Simulation summary

When NdOBr [R-3m] is calculated with r²SCAN+rVV10 (remark: 4f moments left out), the net magnetic moment is 0.00 μB per atom.
We ran DFT-r2SCAN on ThOTe [P4/nmm] and found that its computed least direct gap is 1.10 eV. As measured, it has an optical gap of 1.45 eV (at an unstated temperature, by optical absorption, on a single crystal).